{"formula": "Bi4 Co3 I1 O14", "sg": "Cm, #8", "xc": "r²SCAN+U", "bulk modulus [GPa]": 102}
{"formula": "Mn1 O3 V1", "sg": "Cc, #9", "xc": "r²SCAN+U", "net magnetic moment [μB/atom]": 0.00}
{"formula": "Ga2 O2 Sc1", "sg": "P21/c, #14", "xc": "r²SCAN", "volume [Å³/atom]": 15.1}
{"formula": "FePd3B", "sg": "Pm-3m", "xc": "r²SCAN", "net magnetic moment [μB/atom]": 0.00}
{"formula": "NiHf2GeTe5", "sg": "P-3m1", "xc": "r²SCAN+rVV10", "computed band gap [eV]": 0.00}
{"formula": "LaYMgO4", "sg": "Pbcm", "xc": "r²SCAN", "density [g/cm³]": 5.63, "energy above competing phases [meV/atom]": 96, "cohesive energy [eV/atom]": 6.47}
{"formula": "Fe4 Mg1 O5", "sg": "C2221, #20", "xc": "r²SCAN+U", "bulk modulus [GPa]": 139, "lab value": "Mg0.2Fe0.8O (alloy, NaCl-type cubic, Fm-3m): bulk modulus = 148 GPa (300 K, hydrostatic static compression)"}
{"formula": "Au1 F2 Sb1", "sg": "C2, #5", "xc": "r²SCAN+rVV10", "volume [Å³/atom]": 17.6}
{"formula": "Fe2 Sc3 Si3", "sg": "Cmcm, #63", "xc": "r²SCAN", "volume [Å³/atom]": 16.0}
{"formula": "Al2 O5 Ta1", "sg": "P-1, #2", "xc": "r²SCAN", "net magnetic moment [μB/atom]": 0.01}
{"formula": "ordered Zr0.25Ti0.75Mn2", "sg": "P3m1, #156", "case": "(10-10) surface, nonmagnetic calculation", "xc": "GGA-PBEsol", "surface energy [J/m2]": 2.96}
{"formula": "HfTa2W3", "sg": "R3m", "xc": "r²SCAN", "volume [Å³/atom]": 18.1}
{"formula": "Ge2RuO6", "sg": "Pbcn", "xc": "r²SCAN", "volume [Å³/atom]": 9.6}
{"formula": "ordered AlSb0.8P0.2", "sg": "I4/mmm, #139", "xc": "r²SCAN+rVV10", "density [g/cm³]": 4.94, "energy above competing phases [meV/atom]": 340, "cohesive energy [eV/atom]": 3.34, "states at Fermi level [per eV per atom]": 0.49}
{"formula": "Ge1 S2", "sg": "Ibam, #72", "xc": "r²SCAN", "net magnetic moment [μB/atom]": 0.00}
{"formula": "V2Cr3Si", "sg": "P4/nmm", "xc": "r²SCAN", "computed band gap [eV]": 0.00}
{"formula": "Ba3 Fe1 N5 W1", "sg": "Cmc21, #36", "xc": "r²SCAN", "net magnetic moment [μB/atom]": 0.00}
{"formula": "Ge1 O6 W2", "sg": "Cmcm, #63", "xc": "r²SCAN", "volume [Å³/atom]": 14.3}
{"formula": "AgBi2Te4", "sg": "C2/m", "xc": "r²SCAN+rVV10", "formation energy [eV/atom]": -0.15}
{"formula": "Mo1 Si1", "sg": "Pm-3m, #221", "case": "(211) surface", "xc": "r²SCAN", "surface energy [J/m2]": 1.49}
{"formula": "tetragonal MnCuAs", "case": "(001) surface", "xc": "r²SCAN+rVV10", "work function [eV]": 4.61}
{"formula": "Fe4 Na1 Sb12", "sg": "R3, #146", "xc": "r²SCAN", "net magnetic moment [μB/atom]": 0.00}
{"formula": "S5 Ta1 Ti2", "sg": "P3m1, #156", "xc": "r²SCAN+rVV10", "remark": "the magnetic order is undecided", "largest atomic moment [μB]": 0.61, "magnetisation [T]": 0.02, "size of the spin polarisation at Fermi level [%]": 15, "lead of parallel spins over the best other order [meV per magnetic atom]": -5}
{"formula": "As1 F5", "sg": "P63/mmc, #194", "xc": "r²SCAN+rVV10", "shear modulus [GPa]": 6, "Young's modulus [GPa]": 16}